Compound  Symmetry  System  Theory  Remark  Volume per atom [Å^3/atom]  experiment
SrSi2-type barium silicide  -  +1.2% biaxial strain in the (001) plane  r2SCAN  -  25.8  unstrained BaSi2 (P-3m1): volume 25.20 Å³/atom (diffraction)
triclinic Zn2HgCdS4  P1  -  PET-OMat-S (machine-learned potential)  -  23.2  -
bcc argon  Im-3m  -  HSE06+D3  doubtful: two programs disagree under rVV10  43.2  -
trigonal HfTe2 (hafnium(IV) telluride)  P-3m1  -  PBEsol  -  28.6  -
Pb2Cd2SnS5  I4mm  -0.5% biaxial strain in the (110) plane  PBEsol  -  22.9  -
rhombohedral RbIBr6  R-3m  -  PET-MAD-S 1.6 (machine-learned potential)  -  39.2  -
D1a Ni4W  -  -1.2% uniaxial strain along [110]  PET-OMat-S (machine-learned potential)  -  11.6  unstrained Ni4W (I4/m): volume 11.67 Å³/atom (diffraction)
tetragonal PbAlZn4Y4  P4/m  -1.6% biaxial strain in the (100) plane  PBEsol  -  21.3  -
tetragonal Ti4N3  I4/mmm  at 2.5 GPa  r2SCAN  -  10.7  -
tetragonal AuNiCr2  P4/mmm  -  PET-OMat-S (machine-learned potential)  -  12.8  -
trigonal Zn7CdSe8  P3m1  -  HSE06  -  23.8  -
Hg2SeS  P-4m2  -  SevenNet-0 (machine-learned potential)  -  28.9  -
tetragonal Pt3Ti5  P4/mmm  -  r2SCAN  -  15.9  -
monoclinic AgSeO3  P2_1/m  -  PBEsol  -  12.1  -
trigonal Ti6O  P-31m  -  PBEsol  -  14.8  volume 15.43 Å³/atom (diffraction)
tetragonal SnCo2Zr2  P4/mbm  +3% uniaxial strain along [001]  MACE-MPA-0 (machine-learned potential)  -  17.0  -
TiRuAl  Amm2  -  PET-OMAD-S (machine-learned potential)  -  15.0  -
tetragonal CuSrGe3  I4mm  -  HSE06  -  20.2  -
orthorhombic Sn2Hg2Se3Te  Amm2  -  rVV10  -  28.8  -
orthorhombic AlPt2  Pmma  -3% biaxial strain in the (100) plane  PBEsol  -  14.0  -
wurtzite zinc telluride  P6_3mc  -2% uniaxial strain along [11-20]  PET-OMAD-S+D3(BJ) (machine-learned potential)  -  26.7  unstrained ZnTe (P63mc): volume 27.59 Å³/atom (diffraction)
monoclinic SnZrCa2S6  P2_1/c  -  PET-OMat-S (machine-learned potential)  -  22.6  -
beta-tellurium(IV) oxide  -  -  HSE06+D3  -  15.7  volume 15.36 Å³/atom (diffraction)
CaAlBSnO6  R3  -  PBEsol  -  11.8  -